Within MS1, C18H4F4N4O4 (P-1) is found to have a hole conductivity effective mass (directional harmonic mean) of 6.695 m_e.

Within DFT (LDA), GaBN₂ (No. 39) (remark: doubtful) is found to have a hole conductivity effective mass (directional harmonic mean) of 1.171 m_e.

cubic CsPbBr3 (Pm-3m) was studied in DFT-PBEsol, where its hole conductivity effective mass (directional harmonic mean) equals 0.135 m_e, its shear modulus (VRH average) equals 8.76 GPa, its Hill Young's modulus EH equals 23.15 GPa, its stiffness matrix element C11 equals 51.82 GPa and its stiffness matrix element C12 equals 6.52 GPa. As measured, CsPbBr3 (Pnma) has a hole mass of 0.24 m_e (single crystal, angle-resolved photoelectron spectroscopy) and a Young's modulus of 15.8 GPa.

Within SG4, Au₂In₂S₃Te (No. 5) (remark: doubtful) is found to have a hole conductivity effective mass (directional harmonic mean) of 0.999 m_e.

N (No. 12) (at a pressure of 1 GPa) was studied in r²SCAN+D3(BJ) (remark: doubtful), where its hole conductivity effective mass (directional harmonic mean) equals 3.869 m_e.

scheelite-type KTcO₄ ((001) plane strained biaxially by +1.6%) was studied in DFT-PBEsol (remark: doubtful), where its hole conductivity effective mass (directional harmonic mean) equals 5.396 m_e.

Within DFT-r2SCAN, GaAlSTeSe (P1) (-1.5% biaxial strain in the (100) plane, other dimensions held) is found to have a hole conductivity effective mass (directional harmonic mean) of 0.591 m_e, a median ħω of optical transitions of 5.537 eV, an energy difference ΔE with respect to the unstrained lattice of 3.541 meV per atom and a ⟨σ∥⟩ (tension positive) of -1.373 GPa.

AuTaBr₆ (No. 148) was studied in DFT-PBEsol (remark: doubtful), where its hole conductivity effective mass (directional harmonic mean) equals 0.526 m_e.

InGe₃O₆H₃ (No. 160) was studied in DFT-PBEsol (remark: doubtful), where its hole conductivity effective mass (directional harmonic mean) equals 1.701 m_e.

wurtzite ZnTe (No. 186) ((101̄0) plane strained biaxially by -0.8%) was studied in DFT-PBEsol, where its hole conductivity effective mass (directional harmonic mean) equals 0.238 m_e, its energy difference ΔE with respect to the unstrained lattice equals 1.177 meV per atom and its ⟨σ∥⟩ (tension positive) equals -0.779 GPa. When unstrained ZnTe (phase not stated) is measured, the hole mass is 0.6 m_e (300 K, zincblende and wurtzite not distinguished).

TiSiC2 (P63mc) (-0.75% uniaxial strain along [11-20]) was studied in DFT (LDA) (remark: doubtful), where its hole conductivity effective mass (directional harmonic mean) equals 1.496 m_e.

Ag₄SiGeS₆ (No. 8) (at a pressure of 4 GPa) was studied in MS1, where its hole conductivity effective mass (directional harmonic mean) equals 0.922 m_e.